Simulation summary

r2SCAN meta-GGA gives a neutral Sb vacancy (site 6 of 6) in InGa7Sb8 (Pmm2) (32-atom cell) a mean outward relaxation of the nearest neighbours around the defect of -0.192 angstrom and a largest displacement magnitude among host-lattice atoms of 0.505 angstrom.
vdW-DF predicts that a neutral W monovacancy (V_{W}) (site 3 of 4) in TaW (P-1, no. 2) (cell size N_atoms = 32) has a DOS near E_F (about ±0.4 eV) of 0.764 states/eV per atom.
PET-OMAD-S (machine-learned potential) predicts that Se on the P site (Se_{P}) in Ba8Pd3P (R-3m, no. 166) (1/4 substitution) has an energy of substitution of -1.3 eV.
EAM (force field) predicts that Pt2Au2Cu3 (P-1, no. 2) has a bulk modulus of 159 GPa.
r2SCAN+rVV10 predicts that In on the Ni site (In_{Ni}) in wolframite NiWO4 (1/4 substitution) (remark: not the ground state; doubtful: it includes the strain energy of another functional's geometry) has an energy of substitution of -0.2 eV.
r2SCAN meta-GGA predicts that ZnSe (Fm-3m) has an a of 5.316 angstrom, a mass per unit volume of 6.382 g cm⁻³, a ⟨d_NN⟩ of 2.658 angstrom and an average bond length from Zn to its 6 closest atoms of 2.658 angstrom. As measured, ZnSe (zincblende, F-43m) has a density of 5.261 g/cm³.
rev-vdW-DF2 predicts that YRh5SnP2 (P4/mmm, no. 123) has a DOS near E_F (about ±0.4 eV) of 0.393 states/eV per atom.
PET-OMat-S (machine-learned potential) predicts that Ni2ZnAl2 (P-3m1) has a bulk modulus of 126 GPa.
r2SCAN meta-GGA gives the (11-20) surface of LaZnPS (R-3m) (4.3 Å film) an E_vac − E_VBM of 4.8 eV.
r2SCAN meta-GGA predicts that a Rh3Ni7(100) slab (C2/m, no. 12) (12.7 Å slab) (remark: doubtful) has a vacuum work function of 4.4 eV.
HSEsol gives CrHfCN (Cm, no. 8) a theoretical widest band gap in the vicinity of the Fermi level of 0.458 eV, a theoretical gap between the highest occupied and lowest unoccupied levels of 0.458 eV and a maximum atom-resolved spin moment of 2.502 Bohr magnetons.
DFT (PBEsol) predicts that La on the Sr site (La_{Sr}) in SrMgPt2Zn (I-4m2, no. 119) (1/5 substitution) has a DOS near E_F (about ±0.4 eV) of 0.386 states/eV per atom.
HSE06 hybrid DFT gives PbCd5Se6 (R3, no. 146) an a of 7.727 angstrom and a c of 21.28 angstrom.
r2SCAN meta-GGA gives Na on the Zr site (Na_{Zr}) (site 1 of 3) in Zr5NbC5 (C2/m, no. 12) (1/15 substitution) a DOS near E_F (about ±0.4 eV) of 0.294 states/eV per atom.
r2SCAN+rVV10 gives P on the S site (P_{S}) (5-fold site) in Ba6ZrS8 (Fm-3m, no. 225) (1/16 substitution) a theoretical widest band gap in the vicinity of the Fermi level of 1.576 eV and a theoretical gap between the highest occupied and lowest unoccupied levels of 0.000 eV.
DFT (PBEsol) predicts that a Cs2AuH5(100) slab (I4mm, no. 107) (15.5 Å slab) has an E_vac − E_VBM of 3.1 eV.
PET-OMat-S (machine-learned potential) gives CuCd2GaTeS3 (Cm, no. 8) a bulk modulus of 54 GPa.
MVS predicts that a Sc2InS(11-20) slab (R-3m, no. 166) (7.1 Å slab) has a DOS near E_F (about ±0.2 eV) of 0.636 states/eV per atom.
DFT (PBEsol) gives Ti on the In site (Ti_{In}) in wurtzite InAs (1/18 substitution) (remark: doubtful) an energy of substitution of 0.1 eV.
PET-OMat-S+D3(BJ) (machine-learned potential) predicts that YZn3N3 (P63/mmc) has a bulk modulus of 151 GPa.
DFT (PBEsol) predicts that N substituting for O (site 3 of 4) in Cu4In3GaO8 (P2/m) (1 in 16) has an energy of substitution of 3.8 eV.
HSE06 hybrid DFT gives a TaWSi4(101) slab (P4/mmm, no. 123) (12.0 Å slab) a vacuum work function of 5.1 eV.
r2SCAN meta-GGA predicts that Na on the Au site (Na_{Au}) (next to 10 Au and 2 Sn) in Au5Sn (R32, no. 155) (1/20 substitution) has an a of 5.164 angstrom, a c of 14.41 angstrom, an average nearest-neighbor distance at the 12-coordinate dopant site of 2.976 angstrom and a relative change in mean atomic volume of 0.429 %.
rSCAN predicts that a neutral As monovacancy (V_{As}) in Si3As4 (P-43m, no. 215) (28-atom cell, As-rich growth conditions) (remark: doubtful: it includes the strain energy of another functional's geometry) has a ΔE_f of 2.5 eV.
HSE06 hybrid DFT predicts that Lu on the Hf site (Lu_{Hf}) (site 2 of 2) in Hf3N4 (C2/m, no. 12) (1/12 substitution) has a theoretical widest band gap in the vicinity of the Fermi level of 1.624 eV, a theoretical gap between the highest occupied and lowest unoccupied levels of 0.000 eV and a maximum atom-resolved spin moment of 0.110 Bohr magnetons. In experiments on undoped Hf3N4 (I-43d), the band gap is 2.05 eV (soft X-ray absorption and emission spectroscopy).
rev-vdW-DF2 predicts that Hf on the Nb site (Hf_{Nb}) in TiNbAl2 (P4/mmm, no. 123) (1/8 substitution) (remark: doubtful: it includes the strain energy of another functional's geometry) has an energy of substitution of 0.0 eV.
DFT-LDA predicts that a Ca3MgIn4(110) slab (P4/mmm, no. 123) (13.1 Å slab) (remark: doubtful: the cell's symmetry or starting geometry may have kept it from a lower structure) has a vacuum work function of 3.5 eV.
SG4 predicts that Ge on the Cu site (Ge_{Cu}) in stannite-type Cu2ZnSiTe4 (1/10 substitution) (remark: doubtful: it includes the strain energy of another functional's geometry) has an energy of substitution of 1.7 eV.
HSE06 hybrid DFT gives Au on the Ir site (Au_{Ir}) in SrLaIr (P2_1/m, no. 11) (1/8 substitution) an energy of substitution of -0.4 eV.
r2SCAN meta-GGA predicts that Li2TaNbO6 (P4mm, no. 99) has an a of 5.527 angstrom and a c of 4.070 angstrom.
r2SCAN meta-GGA predicts that CsRbK2Cl4 (P2/m, no. 10) has an a of 8.008 angstrom, a unit-cell edge length b of 4.613 angstrom and a c of 8.076 angstrom.
r2SCAN meta-GGA gives a neutral Mg monovacancy (V_{Mg}) (site 1 of 2) in Mg3Ga (Pmmn, no. 59) (cell size N_atoms = 32) (remark: doubtful: the cell, or its vacuum, may be too small for this result) a mean outward relaxation of the nearest neighbours around the defect of -0.199 angstrom and a largest displacement magnitude among host-lattice atoms of 1.027 angstrom.